{"formula": "GaInY4N6", "sg": "P2/m, monoclinic", "xc": "GGA-PBEsol", "remark": "without LO-TO splitting", "top optical phonon [cm⁻¹]": 582}
{"formula": "AlBN2", "sg": "Pmn21", "case": "-1% biaxial strain in the (001) plane", "xc": "GGA-PBEsol", "volume [Å³ per atom]": 7.9}
{"formula": "WHf4", "sg": "I4/m, tetragonal", "xc": "PET-OMat-S (machine-learned potential)", "elastic constant C44 [GPa]": 34.99, "Poisson's ratio (Hill average)": 0.358, "longitudinal speed of sound in a polycrystal [km/s]": 3.132, "transverse speed of sound in a polycrystal [km/s]": 1.473, "elastic Debye temperature [K]": 178.6}
{"formula": "YNa3O3", "sg": "Pm-3m, cubic", "xc": "GGA-PBEsol", "static permittivity": 12.8}
{"formula": "SbSO", "sg": "I4/mmm", "case": "-2% uniaxial strain along [110]", "xc": "HSE", "lowest optical phonon at the zone centre (negative if imaginary) [cm⁻¹]": -101.9}
{"formula": "Ca3N2", "sg": "P63/mmc", "xc": "r²SCAN", "bulk modulus [GPa]": 72}
{"formula": "MgHg2PbS4", "sg": "I-4, tetragonal", "xc": "r²SCAN", "highest zone-centre vibration of the computed cell [cm⁻¹]": 320.3}
{"formula": "Cu2MgBaP2", "sg": "P-3m1, trigonal", "xc": "HSE", "energy of formation [eV per atom]": -0.71}
{"formula": "Al2GaN2P", "sg": "P3m1, trigonal", "case": "ε_[11-20] = -0.75%, uniaxial", "xc": "r²SCAN", "volume [Å³ per atom]": 13.6}
{"formula": "InGa3AsSb3", "sg": "Cm", "case": "at 3 GPa", "xc": "r²SCAN", "remark": "without LO-TO splitting", "top optical phonon [cm⁻¹]": 190}
{"formula": "Na2FrAsSe4", "sg": "I-42m, tetragonal", "xc": "GGA-PBEsol", "elastic constant C33 [GPa]": 22.87, "elastic constant C44 [GPa]": 3.77, "Poisson's ratio (Hill average)": 0.349, "longitudinal speed of sound in a polycrystal [km/s]": 2.559, "transverse speed of sound in a polycrystal [km/s]": 1.233, "elastic Debye temperature [K]": 130.0}
{"formula": "Ca2LaSe3", "sg": "Immm", "xc": "MS-PBEl", "volume [Å³ per atom]": 27.5}
{"formula": "SnZrTiHf", "sg": "P4mm, tetragonal", "xc": "HSE", "energy of formation [eV per atom]": -0.20}
{"formula": "Ga2InAsSb2", "sg": "Imm2", "xc": "r²SCAN", "volume [Å³ per atom]": 28.8}
{"formula": "NiFeMn2", "sg": "Pmm2, orthorhombic", "xc": "r²SCAN-L", "volume [Å³ per atom]": 10.4}
{"formula": "Li3NbO4", "sg": "I4/mmm", "case": "at 1.5 GPa", "xc": "r²SCAN", "lowest optical phonon at the zone centre (negative if imaginary) [cm⁻¹]": -122.3, "mean electronic relative permittivity": 4.529, "long-wavelength refractive index (mean over directions)": 2.128}
{"formula": "Li2GeF6", "sg": "P-31m", "xc": "GGA-PBEsol", "remark": "without LO-TO splitting", "top optical phonon [cm⁻¹]": 591}
{"formula": "HfCdN2", "sg": "I-42d, tetragonal", "xc": "LAK", "remark": "doubtful: it includes the strain energy of another functional's geometry", "energy of formation [eV per atom]": -1.01}
{"formula": "trirutile magnesium tantalate", "case": "(001) biaxial strain, ε = -1.5%", "expt.": "unstrained MgTa2O6 (P42/mnm): volume = 11.38 Å³/atom (diffraction)", "xc": "GGA-PBEsol", "volume [Å³ per atom]": 11.2}
{"formula": "Cu4Sc3YSi4", "sg": "C2/m, monoclinic", "xc": "PET-OMat-S (machine-learned potential)", "volume [Å³ per atom]": 16.6}
{"formula": "InLu3S", "sg": "Pm-3m, cubic", "case": "in the Sc3InS lattice", "xc": "WC", "density of states within about 0.2 eV of the Fermi level [states/eV per atom]": 0.379}
{"formula": "germanium monoxide", "sg": "P2_13, cubic", "xc": "r²SCAN", "volume [Å³ per atom]": 14.4}
{"formula": "AgLuO", "sg": "P4/nmm, tetragonal", "xc": "HSE", "volume [Å³ per atom]": 17.9}
{"formula": "SnMg2Te2Se2", "sg": "P2, monoclinic", "case": "under 6 GPa", "xc": "r²SCAN", "remark": "without LO-TO splitting", "top optical phonon [cm⁻¹]": 349}
{"formula": "Ni2Ag4Ti2B", "sg": "I4/mmm, tetragonal", "xc": "SevenNet-l3i5 (machine-learned potential)", "remark": "without LO-TO splitting", "top optical phonon [cm⁻¹]": 534}
{"formula": "CuC2N2O2", "sg": "P-1", "xc": "HISS", "remark": "not the ground state", "net moment [μB per atom]": 0.14}
{"formula": "InAgPdNi", "sg": "Pmmm, orthorhombic", "xc": "WC", "density of states within about 0.2 eV of the Fermi level [states/eV per atom]": 0.271}
{"formula": "In2Al3P4Sb", "sg": "Cm", "xc": "GGA-PBEsol", "shear modulus (Hill average) [GPa]": 35.84, "Young's modulus (Hill average) [GPa]": 91.99, "Poisson's ratio (Hill average)": 0.283, "Vickers hardness (empirical estimate) [GPa]": 5.411, "longitudinal speed of sound in a polycrystal [km/s]": 5.524}
{"formula": "Al2S2Se", "sg": "Immm, orthorhombic", "xc": "mTASK", "hole mass (harmonic mean over directions) [m_e]": 0.552}
{"formula": "NiSrF6", "sg": "R-3, rhombohedral", "case": "in the CaNiF6 lattice", "xc": "GGA-PBEsol", "lowest optical phonon at the zone centre (negative if imaginary) [cm⁻¹]": 104.7, "mean electronic relative permittivity": 3.205, "long-wavelength refractive index (mean over directions)": 1.790}
{"formula": "ordered HgSe0.6Te0.4", "sg": "Imm2, orthorhombic", "xc": "GGA-PBEsol", "remark": "without LO-TO splitting", "top optical phonon [cm⁻¹]": 169}
{"formula": "2H-NbS2", "sg": "P63/mmc", "case": "+1% uniaxial strain along [11-20]", "expt.": "unstrained NbS2 (P63/mmc): band gap = 0 eV (a metal, no gap)", "xc": "GFN1-xTB (tight binding)", "remark": "doubtful: it relaxed to a cell whose proportions differ from the given one's by over 8%", "calculated band gap [eV]": 0.00}